{"formula": "yttrium indium oxide", "sg": "No. 33", "xc": "MACE-MPA-0 (machine-learned potential)", "remark": "without LO-TO splitting", "highest phonon wavenumber at q = 0 (without LO–TO splitting) [cm^-1]": 565, "experimental value": "YInO3 (P63cm): highest zone-centre phonon = 611 cm⁻¹ (powder, 295 K, Raman)"}
{"formula": "TiPt4Al3", "sg": "No. 123", "xc": "HSEsol", "average volume per atom [Å³/atom]": 14}
{"formula": "ScInGaN3", "sg": "No. 156", "case": "uniaxially strained by -0.75% along [0001]", "xc": "DFT (r2SCAN)", "average volume per atom [Å³/atom]": 11}
{"formula": "TiCrSi3C5", "sg": "P3m1", "xc": "HSEsol", "lowest optical phonon frequency at Γ (imaginary shown as negative) [cm^-1]": 86.97}
{"formula": "Cd2Zn2S3Se", "sg": "Cmm2", "case": "+1.2% uniaxial strain along [010]", "xc": "DFT (r2SCAN)", "unit cell dimension a [Å]": 7.982, "length of lattice vector b [Å]": 8.130, "unit-cell edge length c [Å]": 5.722, "density ρ [g/cm3]": 4.747, "average nearest-neighbor distance [Å]": 2.420, "shortest Zn nearest-neighbour distance [Å]": 2.362}
{"formula": "B5N2P2As", "sg": "No. 44", "xc": "EV93", "electron effective mass m* [m_e]": 0.32}
{"formula": "Ta4GeSi7", "sg": "Pmm2", "case": "on the lattice of W4GeSi7", "xc": "HISS", "computed VBM–CBM gap [eV]": 0.0}
{"formula": "ordered Sc0.5Al0.5N", "sg": "No. 160", "case": "+3% biaxial strain parallel to (0001)", "xc": "DFT-PBEsol", "lowest optical phonon frequency at Γ (imaginary shown as negative) [cm^-1]": 178.2, "lattice thermal conductivity at 300 K, averaged over x, y and z [W/m·K]": 52.28, "κL perpendicular to c at 300 K [W/m·K]": 57.89, "κph ∥ c at 300 K [W/m·K]": 41.05, "average κL at 300 K (isotopically pure) [W/m·K]": 52.31}
{"formula": "TaVMn2", "sg": "Cmmm", "xc": "MACE-MPA-0 (machine-learned potential)", "average volume per atom [Å³/atom]": 13}
{"formula": "Zn2InGa3O8", "sg": "R-3m", "xc": "LDA (VWN)", "electron effective mass m* [m_e]": 0.22}
{"formula": "Pb2TeCl2", "sg": "R-3m", "xc": "rVV10", "elastic stiffness coefficient c13 [GPa]": 19.58, "elastic stiffness coefficient c33 [GPa]": 24.65, "elastic stiffness coefficient c44 [GPa]": 14.77, "VRH Poisson's ratio": 0.301}
{"formula": "Cs4Au2SbP", "sg": "Amm2", "xc": "hybrid DFT (HSE06)", "average volume per atom [Å³/atom]": 40}